DFT results

According to HSE06, Cu2CaSi (11-20) (space group R-3m, rhombohedral) (4.1 Å film) (remark: doubtful) has a computed smallest valence-to-conduction band gap at the same k-point of 0.447 eV.
At the HSE06 level, RhNaK2F6 (110) (space group Fm-3m, cubic) (5.9 Å film) shows a computed smallest valence-to-conduction band gap at the same k-point of 4.434 eV.
At the WC level, a thin (010)-oriented layer of Sn2SrSe3 (about 11 Å thick (on the ordered crystal's own axes), with Te for the outermost Se) shows a computed smallest valence-to-conduction band gap at the same k-point of 0.787 eV.
At the r2SCAN level, ZnSr2PAs (space group P21/m, monoclinic) shows a computed smallest valence-to-conduction band gap at the same k-point of 0.918 eV.
At the HSE06+D3 level, an isolated sheet of TeSe2 (space group C2/m, monoclinic) (1 layer) shows a computed smallest valence-to-conduction band gap at the same k-point of 2.494 eV and a hole effective mass (harmonic mean over directions) of 0.458 m_e.
According to HISS, MgKSbCl6 (space group P312, trigonal) has a computed smallest valence-to-conduction band gap at the same k-point of 4.729 eV.
At the r2SCAN level, Sn2Pb3SeTe4 (space group Imm2, orthorhombic) shows a computed smallest valence-to-conduction band gap at the same k-point of 0.480 eV.
At the HSE06@PBE level, anatase-type ZrO2 (110) (7.1 Å film) shows a computed smallest valence-to-conduction band gap at the same k-point of 5.193 eV. Experiment gives bulk ZrO2 (monoclinic, P21/c) a smallest direct gap of 5.3 eV (electron energy loss spectroscopy).